{"compound": "tetragonal ordered Mg0.5Zn0.5Li3", "space_group": "P4/mmm, No. 123", "method": "r²SCAN", "DOS within ~0.2 eV of EF [states/eV per atom]": 0.403}
{"compound": "MnCoPt2O6", "space_group": "Cmmm", "method": "r²SCAN", "maximum spin magnetic moment on a single atom [Bohr magnetons]": 4.490}
{"compound": "CuPt-ordered In0.5Ga0.5Sb", "system": "(0001) plane strained biaxially by -2%", "method": "LDA", "energy difference ΔE with respect to the unstrained lattice [meV/atom]": 8.369, "direction-averaged in-plane stress σip (positive for tension) [GPa]": -2.255}
{"compound": "MgSnN2", "space_group": "R3m", "system": "at 5 GPa", "method": "SCAN", "V/N [Å³ per atom]": 13.5}
{"compound": "InBN2", "space_group": "P3m1", "method": "r²SCAN", "electron effective mass [mₑ]": 0.20}
{"compound": "CaC6", "space_group": "Pm-3m", "method": "GGA-PBEsol", "DOS within ~0.2 eV of EF [states/eV per atom]": 0.551}
{"compound": "rhombohedral MoP3TaW", "space_group": "R3, No. 146", "method": "SevenNet-0 (machine-learned potential)", "bulk modulus B [GPa]": 216}
{"compound": "orthorhombic CdHg2Te3", "space_group": "Imm2, No. 44", "system": "(001) plane strained biaxially by +1.2%", "method": "LDA", "theoretical band gap Eg [eV]": 0.00}
{"compound": "cubic cadmium difluoride", "system": "[110] axis strained uniaxially by -1.5%", "method": "vdW-DF-C09", "energy difference ΔE with respect to the unstrained lattice [meV/atom]": 0.472, "uniaxial tensile stress (negative in compression) [GPa]": -0.916}
{"compound": "tetragonal copper dibromide (CuBr2)", "space_group": "P4/mmm, No. 123", "method": "GFN1-xTB (tight binding)", "V/N [Å³ per atom]": 29.0, "measured": "CuBr2 (C2/m): volume = 25.58 Å³/atom (293 K, diffraction)"}
{"compound": "monoclinic As4Cd2KRbY2", "space_group": "Cm, No. 8", "system": "under biaxial strain of +3% in the (001) plane, other dimensions fixed", "method": "GGA-PBE", "orientationally averaged effective hole mass (harmonic average) [mₑ]": 0.363}
{"compound": "trigonal Mo3NbS7Se", "space_group": "P3m1, No. 156", "system": "(0001) plane strained biaxially by -0.5%", "method": "PBE+D3(BJ)", "V/N [Å³ per atom]": 17.7}
{"compound": "monoclinic Ag3Cl5Na2", "space_group": "C2/m, No. 12", "system": "(100) plane strained biaxially by -1%", "method": "SevenNet-l3i5 (machine-learned potential)", "energy difference ΔE with respect to the unstrained lattice [meV/atom]": 0.576, "direction-averaged in-plane stress σip (positive for tension) [GPa]": -0.416}
{"compound": "Mn2FeCo3Ni6", "space_group": "Pmm2", "system": "-0.8% biaxial strain in the (001) plane", "method": "GGA-PBE", "lattice constant a [Å]": 3.518, "b [Å]": 3.521, "unit-cell parameter c [Å]": 10.80, "calculated density [g cm⁻³]": 8.624, "mean nearest-neighbour (NN) spacing [Å]": 2.489, "shortest Mn–neighbor distance in the first coordination shell [Å]": 2.489}
{"compound": "β-trimagnesium diarsenide", "method": "r2SCAN0", "theoretical band gap Eg [eV]": 2.47, "measured": "Mg3As2 (cubic, Ia-3): band gap = 2.6 eV"}
{"compound": "monoclinic ordered Hf0.5Ti0.5I4", "space_group": "P2, No. 3", "method": "PET-OMAD-S+D3(BJ) (machine-learned potential)", "formation energy per atom [eV per atom]": -1.18}
{"compound": "hexagonal Mo2N3Ta", "space_group": "P-6m2, No. 187", "method": "r2SCAN+D3(BJ)-ATM", "formation energy per atom [eV per atom]": -0.72}
{"compound": "monoclinic CdMg2Se8Sn5", "space_group": "Pm, No. 6", "method": "LDA", "V/N [Å³ per atom]": 26.2}
{"compound": "orthorhombic MoSe2Te2W", "space_group": "Imm2, No. 44", "system": "[001] axis strained uniaxially by +3%", "method": "PBE+D3(BJ)", "orientationally averaged effective hole mass (harmonic average) [mₑ]": 1.126, "energy difference ΔE with respect to the unstrained lattice [meV/atom]": 8.589, "uniaxial tensile stress (negative in compression) [GPa]": 4.126}
{"compound": "tetragonal FeNi6Pt", "space_group": "P4/mmm, No. 123", "method": "EAM (force field)", "bulk modulus B [GPa]": 186}
{"compound": "hexagonal PtSbSr", "space_group": "P-6m2, No. 187", "system": "(0001) plane strained biaxially by +1.5%", "method": "PET-OMat-S (machine-learned potential)", "lowest zone-centre optic mode frequency (negative when imaginary) [cm-1]": 53.05}
{"compound": "defect chalcopyrite zinc indium selenide", "method": "PW91", "theoretical minimum vertical band gap [eV]": 0.943, "measured": "smallest direct gap = 1.82 eV (thiogallate, 300 K, optical)"}
{"compound": "IrPtSi2", "space_group": "Pmn21", "method": "PET-OMAD-S (machine-learned potential)", "V/N [Å³ per atom]": 14.4}
{"compound": "monoclinic MoSe8Sn2V", "space_group": "P2/m, No. 10", "system": "at a pressure of 6 GPa", "method": "rev-vdW-DF2", "DOS within ~0.4 eV of EF [states/eV per atom]": 0.544}
{"compound": "orthorhombic Fe2Ni3Pt3", "space_group": "Pmm2, No. 25", "system": "(001) plane strained biaxially by +0.8%", "method": "SCAN", "DOS within ~0.2 eV of EF [states/eV per atom]": 0.523, "degree of spin polarisation around EF [%]": -45.72, "maximum spin magnetic moment on a single atom [Bohr magnetons]": 3.383}
{"compound": "W2Mo2S7Se", "space_group": "Cm", "method": "PBE+D3(BJ)", "lattice constant a [Å]": 25.05, "b [Å]": 3.167, "unit-cell parameter c [Å]": 5.482, "calculated density [g cm⁻³]": 6.754, "mean nearest-neighbour (NN) spacing [Å]": 2.413, "conventional unit cell angle β [°]": 102.6}
{"compound": "cubic AuHg3", "space_group": "Pm-3n, No. 223", "method": "PET-OMat-S (machine-learned potential)", "V/N [Å³ per atom]": 23.1}
{"compound": "tetragonal ordered ZnS0.5Se0.5", "space_group": "P-4m2, No. 115", "system": "under biaxial strain of +1.5% in the (110) plane, other dimensions fixed", "method": "GGA-PBE", "orientationally averaged effective hole mass (harmonic average) [mₑ]": 0.299, "energy difference ΔE with respect to the unstrained lattice [meV/atom]": 3.682, "direction-averaged in-plane stress σip (positive for tension) [GPa]": 1.932}
{"compound": "hexagonal ordered Na0.5Li0.5O", "space_group": "P6_3/mmc, No. 194", "method": "GGA-PBEsol", "theoretical band gap Eg [eV]": 2.21}
{"compound": "trigonal Bi2Pb2Se5", "space_group": "P-3m1, No. 164", "method": "rev-vdW-DF2", "orientationally averaged effective hole mass (harmonic average) [mₑ]": 0.188}
{"compound": "orthorhombic palladium (Pd)", "space_group": "Cmcm, No. 63", "method": "r²SCAN", "theoretical band gap Eg [eV]": 0.00, "measured": "Pd (Fm-3m): band gap = 0 eV (a metal, no gap)"}
{"compound": "chalcopyrite copper gallium ditelluride", "space_group": "I-42d, No. 122", "system": "(001) plane strained biaxially by -0.8%", "method": "PBE0", "theoretical band gap Eg [eV]": 1.76, "measured": "unstrained CuGaTe2 (chalcopyrite, I-42d): band gap = 1.23 eV"}